DFT results

* Mn2STe (space group Pm), +1.5% uniaxial strain along [100]: GGA-PBEsol mean lateral strain ε<sub>lat</sub> -0.586 %
* Cd2Hg2STe3 (space group Pm): GGA-PBEsol V/N 32 A^3/atom
* HgCdSTe (space group P-4m2, No. 115): r²SCAN K<sub>0</sub> 48 GPa
* K2BaMgP2O8 (space group P-3m1), -0.5% biaxial strain in the (0001) plane: r²SCAN computed band gap 6.4 eV
* SnGe (space group P6<sub>3</sub>mc, No. 186), at 1.5 GPa: r²SCAN V/N 28 A^3/atom
* Co<sub>2</sub>PdNiGe<sub>4</sub> (space group Pm, No. 6), under uniaxial strain of +1% in the [010] direction: PET-OMat-S (machine-learned potential) V/N 14 A^3/atom
* tetragonal barium titanium oxide (space group P4mm, No. 99): GGA-PBEsol computed E<sub>g</sub> (direct) 2.173 eV; vs experimental value: smallest direct gap 3.05 eV (298 K, optical absorption)
* gallium(III) nitride (GaN): LDA elastic constant C<sub>33</sub> 405.5 GPa, elastic constant C<sub>44</sub> 94.32 GPa, Hill-averaged Poisson ratio 0.264, theoretical Vickers hardness (H<sub>v</sub>, empirical model) 16.73 GPa, polycrystalline longitudinal sound velocity 7.450 km s⁻¹, transverse acoustic velocity v<sub>T</sub> in polycrystalline form 4.218 km s⁻¹; vs experimental value: C33 398 GPa (wurtzite, single crystal, bulk), C44 105 GPa (single crystal, 300 K), Poisson's ratio 0.18 (single crystal, 298 K), Vickers hardness 12 GPa (295 K), longitudinal speed of sound 8 km/s (wurtzite), transverse speed of sound 4.444 km/s (single crystal, average of measured single-crystal elastic constants)
* GaScO<sub>3</sub> (space group R-3, No. 148): GGA-PBEsol formation energy from the elements -2.7 eV/atom
* Ag<sub>2</sub>MnSn (space group Fm-3m, No. 225): GGA-PBEsol N(E) within ~0.2 eV of E<sub>F</sub> 0.327 states/eV per atom, Fermi velocity averaged over the Fermi surface 7.239 10⁵ m/s, electron spin polarization in an energy window around E<sub>F</sub> -33.27 %, largest atomic spin magnetic moment 3.941 Bohr magnetons
* In<sub>3</sub>AlAs<sub>4</sub> (space group Pmm2, No. 25): PBE0@PBE computed band gap 1.5 eV
* c-zirconium oxide: GW (G0W0@PBE) computed band gap 4.8 eV; vs experimental value: band gap 5.8 eV (cubic fluorite, indirect)
* MgIr<sub>2</sub>O<sub>4</sub> (space group Fd-3m, No. 227), biaxial ε<sub>∥</sub> = +2%, (001) plane: GGA-PBEsol lowest zone-center optical phonon frequency (negative if imaginary) 125.6 cm⁻¹
* BaS (space group P63/mmc), started as NiAs type: LDA lowest zone-center optical phonon frequency (negative if imaginary) 53.60 cm⁻¹, average high-frequency dielectric constant 5.166, directionally averaged long-wavelength refractive index 2.273, extraordinary minus ordinary refractive index 0.033; vs experimental value: BaS (Fm-3m): refractive index 2.155 (at 589 nm); BaS (rock-salt, Fm-3m): electronic permittivity 4.64
* MnSe (space group R-3m), +0.75% biaxial strain in the (0001) plane: PET-OMat-S (machine-learned potential) V/N 20 A^3/atom; vs experimental value: unstrained MnSe (P63mc): volume 24.70 Å³/atom (diffraction)
* SrAg<sub>2</sub>ZrSn<sub>2</sub> (space group R3m, No. 160), biaxial ε<sub>∥</sub> = +0.8%, (0001) plane: GGA-PBEsol N(E) within ~0.2 eV of E<sub>F</sub> 0.197 states/eV per atom, strain-induced change in total energy 1.208 meV per atom, average in-plane stress (σ<sub>xx</sub> + σ<sub>yy</sub>)/2 (tensile > 0) 0.974 GPa